formula & symmetry & case & observed & theory & remark & volume [Å³/atom] \\
\hline
ZrWGe4 & P2 & biaxially strained by +1% in the (001) plane & - & PET-MAD-S 1.6 (machine-learned potential) & - & 16.7 \\
Ag2Te & I4/mmm & - & Ag2Te (P21/c): volume = 22.58 Å³/atom (295 K, diffraction) & r2SCAN & - & 25.0 \\
ScHf3 & P63/mmc & uniaxially strained by -0.8% along [0001] & - & PBE & - & 22.5 \\
Fe3Co4Ni2Si3 & P-3m1 & biaxially strained by -2% in the (0001) plane & - & MACE-MPA-0 (machine-learned potential) & - & 10.9 \\
In7N2P3As2 & Cm & -1.5% biaxial strain in the (010) plane & - & GFN1-xTB (tight binding) & - & 23.1 \\
PbRuPAs & P3m1 & - & - & LDA & - & 22.6 \\
CuAlSiO4 & I212121 & at 3 GPa & - & r2SCAN & - & 10.6 \\
Cs2RhCl3I3 & R3m & - & - & PBEsol & - & 34.2 \\
BiVTe4 & P2/m & -1.2% biaxial strain in the (001) plane & - & PET-OMat-S (machine-learned potential) & doubtful: it relaxed to a cell whose proportions differ from the given one's by over 8% & 30.6 \\
HgSnSeTe & Ima2 & - & - & PET-MAD-S 1.6 (machine-learned potential) & - & 29.8 \\
KNaTe & Pnma & - & volume = 33.78 Å³/atom (diffraction) & MACE-MPA-0 (machine-learned potential) & - & 34.3 \\
R8 Si & - & biaxially strained by -2% in the (0001) plane & unstrained Si (Fd-3m): volume = 20.02 Å³/atom (diffraction) & spline MEAM (force field) & doubtful: this method may have relaxed the cell to another structure than the given one & 16.6 \\
Ta3Nb3C2P4 & P-3m1 & - & - & PBEsol & - & 14.2 \\
TiSi & Cmmm & uniaxially strained by -2% along [001] & - & PET-OMAD-S (machine-learned potential) & - & 14.0 \\
Hf3ZrS6Se2 & Pm & biaxially strained by +3% in the (001) plane & - & LDA & - & 22.1 \\
CuPd5P2As2 & Fmm2 & biaxially strained by -1.2% in the (010) plane & - & PET-OMat-S (machine-learned potential) & - & 18.1 \\
IrAgCuIn & Pmmm & - & - & PBEsol & - & 15.3 \\
double perovskite Ba2MnMoO6 & - & - & volume = 13.69 Å³/atom (diffraction) & r2SCAN & - & 13.7 \\
BiVC2 & P63mc & - & - & r2SCAN+rVV10 & - & 17.2 \\
CoPt3Ge4 & Pm & biaxially strained by +0.75% in the (001) plane & - & SevenNet-l3i5 (machine-learned potential) & - & 16.0 \\
AuBSe2 & P3m1 & - & - & PBEsol & - & 19.0 \\
HfTiNi2Sn2 & Pmn21 & - & - & PET-MAD-S 1.6 (machine-learned potential) & - & 17.9 \\
MgZnTi2O6 & Cm & - & - & PBEsol & - & 11.5 \\
Nb & Fm-3m & - & Nb (Im-3m): volume = 18.07 Å³/atom (diffraction) & PET-OMat-S (machine-learned potential) & - & 18.9 \\